{"compound": "monoclinic Al4Au4TiZr3", "space_group": "C2/m", "method": "DFT (r2SCAN)", "mass per unit volume [g cm⁻³]": 9.419, "mean nearest-neighbor separation [angstrom]": 2.687, "unit-cell edge length a [angstrom]": 14.69, "b [angstrom]": 4.449, "c [angstrom]": 7.712, "conventional unit cell angle β [deg]": 121.6}
{"compound": "CaYCdAg", "space_group": "F-43m", "method": "DFT (r2SCAN)", "mass per unit volume [g cm⁻³]": 5.715, "mean nearest-neighbor separation [angstrom]": 3.206, "unit-cell edge length a [angstrom]": 7.404, "Cd-site bond length averaged over the 8 nearest neighbours [angstrom]": 3.206}
{"compound": "tetragonal iron trigallide (FeGa3)", "space_group": "P42/mnm", "experiment": "a = 6.266, c = 6.559 Å (Guinier X-ray powder diffraction)", "method": "DFT (r2SCAN)", "mass per unit volume [g cm⁻³]": 7.085, "mean nearest-neighbor separation [angstrom]": 2.353, "unit-cell edge length a [angstrom]": 6.185, "c [angstrom]": 6.495, "first-shell ⟨d⟩ at the Ga site [angstrom]": 2.410}
{"compound": "orthorhombic Al3Mo3NbTa2Ti3", "space_group": "Cmm2", "method": "DFT (r2SCAN)", "mass per unit volume [g cm⁻³]": 8.171, "mean nearest-neighbor separation [angstrom]": 2.746, "unit-cell edge length a [angstrom]": 4.626, "b [angstrom]": 13.88, "c [angstrom]": 6.123, "mean nearest-neighbour (NN) distance of niobium for a coordination number of 14 [angstrom]": 2.965}
{"compound": "Ti2NiAg", "space_group": "P4/mmm", "method": "DFT (r2SCAN)", "mass per unit volume [g cm⁻³]": 7.278, "mean nearest-neighbor separation [angstrom]": 2.630, "unit-cell edge length a [angstrom]": 2.744, "c [angstrom]": 7.946, "Ti-site bond length averaged over the 13 nearest neighbours [angstrom]": 2.822}
{"compound": "tetragonal ZrKCs2OCl5", "space_group": "I4mm", "method": "hybrid DFT (HSE06)", "mass per unit volume [g cm⁻³]": 3.090, "mean nearest-neighbor separation [angstrom]": 2.665, "unit-cell edge length a [angstrom]": 7.870, "c [angstrom]": 10.23, "first-shell ⟨d⟩ at the Cl site [angstrom]": 2.591}
{"compound": "tetragonal bismuth niobate (BiNbO4)", "space_group": "I41/amd", "experiment": "BiNbO4 (phase not stated): density = 7.297 g/cm³ (from XRD lattice parameters)", "method": "hybrid DFT (HSE06)", "mass per unit volume [g cm⁻³]": 6.492, "mean nearest-neighbor separation [angstrom]": 1.926, "unit-cell edge length a [angstrom]": 7.434, "c [angstrom]": 6.774, "Nb-site bond length averaged over the 4 nearest neighbours [angstrom]": 1.837}
{"compound": "monoclinic magnesium niobate (MgNb2O6)", "space_group": "C2/m", "experiment": "MgNb2O6 (magnocolumbite, Pbcn): density = 4.99 g/cm³", "method": "DFT (r2SCAN)", "mass per unit volume [g cm⁻³]": 4.557, "mean nearest-neighbor separation [angstrom]": 1.872, "unit-cell edge length a [angstrom]": 9.841, "b [angstrom]": 3.745, "c [angstrom]": 6.685, "conventional unit cell angle β [deg]": 115.1}